Calculated properties

According to DFT-PBE, AgCuAl2 in P-6m2 (-1.5% biaxial strain in the (0001) plane, other dimensions held) has a density of states within about 0.2 eV of the Fermi level of 0.229 states/eV per atom and a mean in-plane stress, positive in tension of -3.893 GPa.

According to DFT-PBEsol, Ni3In in Pm-3m has a density of states within about 0.2 eV of the Fermi level of 1.017 states/eV per atom, a mean Fermi velocity of 2.340 10⁵ m/s, a spin polarisation near the Fermi level of -45.43 % and a largest spin moment on one atom of 0.240 μB.

According to DFT-PBE, Hf4TiCN4 in R3m (-3% biaxial strain in the (0001) plane) has a density of states within about 0.2 eV of the Fermi level of 0.288 states/eV per atom.

According to DFT-r2SCAN, TiWGe in P-62m (+1% biaxial strain in the (11-20) plane, other dimensions held) has a density of states within about 0.2 eV of the Fermi level of 0.772 states/eV per atom, an energy relative to the unstrained cell of 3.681 meV/atom and a mean in-plane stress, positive in tension of 3.930 GPa.

At the r²SCAN+SOC level, Sn3SiGe4 in P-43m (remark: doubtful) shows a density of states within about 0.2 eV of the Fermi level of 0.012 states/eV per atom.

According to DFT-r2SCAN, half-Heusler NiFeSb (remark: not the ground state) has a density of states within about 0.2 eV of the Fermi level of 1.181 states/eV per atom, a mean Fermi velocity of 2.429 10⁵ m/s, a spin polarisation near the Fermi level of -73.36 % and a largest spin moment on one atom of 3.292 μB.

At the DFT-PBEsol level, CoGe in Pm-3m shows a density of states within about 0.2 eV of the Fermi level of 0.791 states/eV per atom, a mean Fermi velocity of 3.041 10⁵ m/s, a spin polarisation near the Fermi level of -48.08 % and a largest spin moment on one atom of 0.695 μB.

At the DFT-PBEsol level, Ta in Im-3m (at 4 GPa) shows a density of states within about 0.2 eV of the Fermi level of 1.279 states/eV per atom, a mean Fermi velocity of 6.265 10⁵ m/s and a melting point of 3335 K. In the lab, Ta (Im-3m) at ambient pressure shows a melting point of 3287 K.